## Sb<sub>5</sub>Te<sub>4</sub> (space group C2/m, No. 12), wavelength: 633, thickness: 10
PBEsol, for the best-conducting or the mean polarisation results
remark: above a zero of ε1 at 1.34 eV that is too damped to count
energy ħω_pl of the lowest plasma resonance (highest-conductivity or mean polarisation): 16.23 eV

## FeNiSn (space group P6<sub>3</sub>/mmc, No. 194)
DFT-r2SCAN results
net spin moment: 0.00 μB/atom

## Ba<sub>2</sub>SrWO<sub>6</sub> (space group C2/m, No. 12)
DFT-r2SCAN results
formation energy from the elements: -3.00 eV per atom

## Ba<sub>2</sub>PtTiO<sub>6</sub> (space group Fm-3m, No. 225)
DFT-HSE06 results
theoretical E<sub>g</sub>: 2.54 eV

## Sn(BF<sub>4</sub>)F (space group P-1, No. 2)
DFT-r2SCAN results
V/N: 14.0 Å³/atom

## BaNiP<sub>2</sub> (space group Cmcm, No. 63)
DFT-r2SCAN results
density ρ: 4.84 g/cc
energy relative to the most stable decomposition products: 35 meV/atom
E<sub>coh</sub>: 4.27 eV per atom
DOS at E<sub>F</sub>: 0.06 per eV per atom

## cubic nickel diphosphide
r2SCAN+rVV10 results
formation energy from the elements: -0.45 eV per atom
observed: NiP2 (C2/c): formation enthalpy = -129.3 kJ/mol (298 K, relative to white phosphorus)

## gamma-TiCu (space group P4/nmm, No. 129)
DFT-PBEsol results
density ρ: 6.69 g/cc
DOS at E<sub>F</sub>: 0.61 per eV per atom
observed: TiCu (amorphous): density = 6.25 g/cm³

## Sc<sub>2</sub>NiCu (space group Fm-3m, No. 225), wavelength: 800, thickness: 10
DFT-PBE results
C*<sub>ab</sub>: 8
solar-weighted absorptance of a planar surface: 42 %
luminous transmittance T<sub>lum</sub> at a film thickness of 10 nm: 37 %
spectral bandwidth of optical hyperbolicity: 0.00 eV

## BiIBr<sub>2</sub> (space group Pnma, No. 62)
r2SCAN+D3 results
density ρ: 5.39 g/cc

## KY<sub>2</sub>PS<sub>2</sub> (space group P-3m1, No. 164)
DFT-r2SCAN results
net spin moment: 0.00 μB/atom

## Cs2NiTe4 (space group Cmcm)
r2SCAN+rVV10 results
net spin moment: 0.00 μB/atom

## KI<sub>3</sub>Br<sub>3</sub> (space group P1, No. 1)
DFT-HSE06 results
theoretical E<sub>g</sub>: 2.41 eV

## Bi<sub>3</sub>GaSe<sub>6</sub> (space group C2, No. 5)
r2SCAN+rVV10 results
formation energy from the elements: -0.45 eV per atom

## barium zirconate (BaZrO<sub>3</sub>) (space group Imma, No. 74)
r2SCAN+rVV10 results
formation energy from the elements: -3.67 eV per atom
observed: BaZrO3 (Pm-3m): formation enthalpy = -1780 kJ/mol (298 K, Barin's thermochemical tables)

## Ta<sub>2</sub>H<sub>7</sub>SiAs<sub>3</sub>O<sub>18</sub> (space group P1, No. 1)
DFT-r2SCAN results
density ρ: 4.39 g/cc
energy relative to the most stable decomposition products: 30 meV/atom
E<sub>coh</sub>: 4.88 eV per atom

## hydrogen silsesquioxane (H<sub>2</sub>Si<sub>2</sub>O<sub>3</sub>) (space group P6mm, No. 183)
r2SCAN+rVV10 results
density ρ: 1.60 g/cc
energy relative to the most stable decomposition products: 64 meV/atom
E<sub>coh</sub>: 5.17 eV per atom
observed: H2Si2O3 (R-3): density = 1.88 g/cm³ (293 K)

## AgNbMoO6 (space group Ima2)
DFT-r2SCAN results
net spin moment: 0.00 μB/atom

## LiMoSiAs (space group P4/nmm, No. 129)
DFT-r2SCAN results
formation energy from the elements: -0.39 eV per atom

## ScTiN2 (space group R-3m)
DFT-PBEsol results
V/N: 10.1 Å³/atom

## SrMg<sub>2</sub> (space group Fd-3m, No. 227)
r2SCAN, for the best-conducting or the mean polarisation results
energy ħω_pl of the lowest plasma resonance (highest-conductivity or mean polarisation): 9.62 eV

## LiPdCuH<sub>2</sub> (space group R3m, No. 160)
DFT-r2SCAN results
density ρ: 6.22 g/cc
E<sub>coh</sub>: 2.98 eV per atom
DOS at E<sub>F</sub>: 0.172 per eV per atom

## tellurium disulfide (TeS<sub>2</sub>) (space group C2, No. 5)
DFT-HSE06 results
theoretical E<sub>g</sub>: 2.09 eV

## rutile zinc fluoride
r2SCAN+rVV10 results
density ρ: 5.02 g/cc
energy relative to the most stable decomposition products: -2557 meV/atom
E<sub>coh</sub>: 3.77 eV per atom
observed: density = 4.9 g/cm³ (tetragonal), cohesive energy = 3.63 eV per atom (heats of formation)